Q: What does r2SCAN+U give for Ba2FFe2LaO6 in #129?
A: The shear modulus is 58 GPa and the Young's modulus is 151 GPa.

Task: estimate the r2SCAN meta-GGA result for Ag5Sr2Zn5 in #47.
Answer: shear modulus 27 GPa and Young's modulus 71 GPa

Task: estimate the r2SCAN meta-GGA result for Al3LiSe14Y6 in #143.
Answer: shear modulus 31 GPa and Young's modulus 79 GPa

Task: estimate the r2SCAN meta-GGA result for C4NTi4V in #87.
Answer: shear modulus 200 GPa and Young's modulus 480 GPa

Q: What does r2SCAN meta-GGA give for K2CuSiO4 in Pca21?
A: The shear modulus is 31 GPa and the Young's modulus is 80 GPa.

Q: What does DFT (PBEsol) give for CuNaS in #198?
A: The shear modulus is 13 GPa and the Young's modulus is 35 GPa.

Task: estimate the r2SCAN meta-GGA result for O5SrTlV in #15.
Answer: shear modulus 27 GPa and Young's modulus 74 GPa

Q: What does r2SCAN meta-GGA give for Pt3Sn in #187?
A: The shear modulus is 33 GPa and the Young's modulus is 95 GPa.

As measured, ZrSiO4 (I41/amd) has a shear modulus of 109.3 GPa (single crystal, 295 K, Voigt-Reuss-Hill average of measured adiabatic elastic constants) and a Young's modulus of 165 GPa (zircon, ceramic, 298 K).
Q: What does r2SCAN meta-GGA give for ZrSiO4 in I41/amd?
A: The shear modulus is 106 GPa and the Young's modulus is 276 GPa.

Q: What does r2SCAN+rVV10 give for CaCu2S4Si in #121?
A: The shear modulus is 16 GPa and the Young's modulus is 45 GPa.

Q: What does r2SCAN+rVV10 give for In9Se8 in #187?
A: The shear modulus is 8 GPa and the Young's modulus is 20 GPa.

Task: estimate the r2SCAN+rVV10 result for CsIn4Na3Te8 in #49.
Answer: shear modulus 10 GPa and Young's modulus 27 GPa

Q: What does r2SCAN meta-GGA give for palladium monoselenide in #135?
A: The shear modulus is 25 GPa and the Young's modulus is 69 GPa.

Task: estimate the r2SCAN meta-GGA result for Co3Cu8Ni in #156.
Answer: shear modulus 67 GPa and Young's modulus 179 GPa

Q: What does r2SCAN+U+rVV10 give for ilmenite-type O3SnTi?
A: The shear modulus is 30 GPa and the Young's modulus is 73 GPa.

Q: What does r2SCAN+U give for MnNi15O16 in #2?
A: The shear modulus is 105 GPa and the Young's modulus is 269 GPa.

Q: What does r2SCAN meta-GGA give for ErZn2 in #74?
A: The shear modulus is 49 GPa and the Young's modulus is 121 GPa.

Task: estimate the r2SCAN meta-GGA result for C6TiV5 in #12.
Answer: shear modulus 221 GPa and Young's modulus 535 GPa

Q: What does r2SCAN meta-GGA give for Er3PrS6 in #11?
A: The shear modulus is 39 GPa and the Young's modulus is 100 GPa.

Task: estimate the r2SCAN+rVV10 result for AlMgSbSe in #160.
Answer: shear modulus 23 GPa and Young's modulus 60 GPa

Q: What does r2SCAN+rVV10 give for AgHgTi6 in #200?
A: The shear modulus is 69 GPa and the Young's modulus is 176 GPa.

Task: estimate the r2SCAN meta-GGA result for Na8GaAl4HSi6BO26F in P1.
Answer: shear modulus 33 GPa and Young's modulus 83 GPa

Measurements on Zr (P63/mmc) find a Young's modulus of 90 GPa. Measurements on Zr (hcp, P63/mmc) find a shear modulus of 36 GPa (polycrystal, commercially pure grade 702, may contain Hf).
Task: estimate the r2SCAN meta-GGA result for zirconium in #166.
Answer: shear modulus 35 GPa and Young's modulus 94 GPa

Q: What does r2SCAN meta-GGA give for Te36Zr19 in #164?
A: The shear modulus is 23 GPa and the Young's modulus is 57 GPa.

Task: estimate the r2SCAN+U result for Co7Mo8O48PtSr16 in #2.
Answer: shear modulus 42 GPa and Young's modulus 113 GPa

Task: estimate the r2SCAN+D4 result for Nd(NH2SO3)3·2H2O in P-1.
Answer: shear modulus 16 GPa and Young's modulus 40 GPa

Task: estimate the r2SCAN meta-GGA result for IrO3Sr in #182.
Answer: shear modulus 40 GPa and Young's modulus 105 GPa

Task: estimate the r2SCAN meta-GGA result for aluminium trifluoride in #1.
Answer: shear modulus 59 GPa and Young's modulus 125 GPa

Q: What does DFT-LDA give for Cu2LiP in #164?
A: The shear modulus is 39 GPa and the Young's modulus is 102 GPa.

Q: What does r2SCAN+rVV10 give for SeTe3W2 in #156?
A: The shear modulus is 34 GPa and the Young's modulus is 81 GPa.

Q: What does r2SCAN meta-GGA give for Ga5SbAs4 in I-4?
A: The shear modulus is 45 GPa and the Young's modulus is 109 GPa.

Task: estimate the r2SCAN meta-GGA result for Al4N12ReW5 in #38.
Answer: shear modulus 206 GPa and Young's modulus 502 GPa